Ag4GeO4 (P-1): theory against experiment

Volume
- lab: 14.52 Å³/atom (diffraction)
- calculated, r2SCAN: 14.55 Å³/atom